PBE+D3(BJ) run on orthorhombic V2O5 (Pmmn), at p = 2 GPa finished: volume = 12.4 Å³/atom; vs observed: V2O5 (Pmmn) at ambient pressure: volume = 12.80 Å³/atom (292 K, diffraction)
GGA-PBEsol run on Au2Na (Fd-3m) finished: volume = 20.1 Å³/atom; vs observed: volume = 20.16 Å³/atom (diffraction)
SevenNet-0 (machine-learned potential) run on NaLaTi2O6 (P4/mmm) finished: volume = 12.0 Å³/atom
LDA run on Mg2ZnO3 (P-3m1), -2.4% (0001) biaxial strain finished: volume = 9.0 Å³/atom
vdW-DF2 run on tetragonal CsPbI3, -4.5% (001) biaxial strain finished: volume = 49.1 Å³/atom; vs observed: unstrained CsPbI3 (Pnma): volume = 44.39 Å³/atom (293 K, diffraction)
vdW-DF-cx run on Mo2PtNi (Pmmm) finished: volume = 14.0 Å³/atom
GGA-PBE run on hexagonal close-packed Mo finished: volume = 16.1 Å³/atom; vs observed: Mo (Im-3m): volume = 15.59 Å³/atom (diffraction)
rigid-ion Morse (force field) run on NiO (R-3m), ε_[11-20] = +1%, uniaxial finished: volume = 9.2 Å³/atom; vs observed: unstrained NiO (Fm-3m): volume = 9.11 Å³/atom (diffraction)
GGA-PBE run on MgAl2N2F2 (F-43m) finished: volume = 11.3 Å³/atom
PET-MAD-S 1.6 (machine-learned potential) run on SiO2 (P6222) finished: volume = 13.7 Å³/atom; vs observed: volume = 13.23 Å³/atom (diffraction)
GGA-PBEsol run on Ca2SnPBr3 (P4/mmm) finished: volume = 28.5 Å³/atom
GGA-PBEsol run on CoAu2Cu (C2/m) finished: volume = 14.5 Å³/atom
GGA-PBE run on Ti2VMoN4 (Cm), +2.4% (010) biaxial strain finished: volume = 9.9 Å³/atom
PW91 run on KLaSn2S6 (P4/mmm) finished: volume = 26.3 Å³/atom
GFN1-xTB (tight binding) run on ordered Ge0.4Si0.6C (P3m1) finished: volume = 11.7 Å³/atom
PET-OMAD-S (machine-learned potential) run on cubic PbHfO3 finished: volume = 13.9 Å³/atom; vs observed: PbHfO3 (Pbam): volume = 13.97 Å³/atom (diffraction)
PBE+D3(BJ) run on wurtzite ZnTe (P63mc) finished: volume = 28.5 Å³/atom; vs observed: volume = 27.59 Å³/atom (diffraction)
SevenNet-l3i5 (machine-learned potential) run on ordered ScIn0.5Ga0.5O3 (P-6m2), at p = 3 GPa finished: volume = 12.2 Å³/atom
PET-OMat-S (machine-learned potential) run on CeNiSn (P63/mmc) finished: volume = 22.1 Å³/atom; vs observed: CeNiSn (Pnma): volume = 21.77 Å³/atom (diffraction)
GGA-PBEsol run on 2H-CuAlO2 (P63/mmc), -1% biaxial strain in the (0001) plane finished: volume = 9.8 Å³/atom; vs observed: unstrained CuAlO2 (P63/mmc): volume = 9.99 Å³/atom (diffraction)
rigid-ion Morse (force field) run on GeSi2O6 (C222), ε_[001] = +2%, uniaxial finished: volume = 14.9 Å³/atom
r²SCAN run on ordered InGa0.5Al0.5O3 (P-6m2) finished: volume = 11.2 Å³/atom
CHGNet 0.3.0 (machine-learned potential) run on Fe3PdN (Pm-3m) finished: volume = 11.4 Å³/atom
GGA-PBE run on Y4GaN5 (R-3m) finished: volume = 13.8 Å³/atom